1. HoIr (Pm-3m, #221): LAK unit cell dimension a 3.443 angstrom; vs expt.: a = 3.383 Å (diffraction)
2. KNb3O8 (Cmcm, #63): DFT (r2SCAN) V/N 15.1 Å³ per atom; vs expt.: volume = 14.91 Å³/atom (diffraction)
3. rock-salt CaS: vdW-DF2 formation energy -2.43 eV/atom; vs expt.: formation enthalpy = -480 kJ/mol (298 K)
4. beta-Ti3Au (Pm-3n, #223): optB88-vdW unit cell dimension a 5.089 angstrom; vs expt.: a = 5.096 Å (diffraction)
5. La2Ti2O7 (P21, #4): HSEsol V/N 12.3 Å³ per atom; vs expt.: volume = 12.65 Å³/atom (diffraction)
6. rhombohedral SbI3 (R-3, #148): r2SCANh calculated electronic band gap 2.91 eV; vs expt.: band gap = 2.3 eV
7. cubic Mg2Ge: DFT (PBE) unit cell dimension a 6.420 angstrom; vs expt.: a = 6.378 Å (300 K)
8. rock-salt EuSe (Fm-3m): BEEF-vdW Eu spin moment 6.86 μB; vs expt.: ordered moment = 6.96 μB (NaCl type, for Eu, extrapolated to 0 K)
9. pyrochlore Sn2Ta2O7, r2SCAN-optimized structure: hybrid DFT (HSE06) calculated electronic band gap 2.31 eV
10. Ce15B8N25 (R-3c, #167): HSEsol Ce spin moment 0.92 μB
11. CsGdHgSe3 (Cmcm, #63): DFT (PBEsol) V/N 30.8 Å³ per atom; vs expt.: volume = 31.44 Å³/atom (153 K, diffraction)
12. Dy4GaSbS9 (Aea2, #41): BLYP formation energy -1.57 eV/atom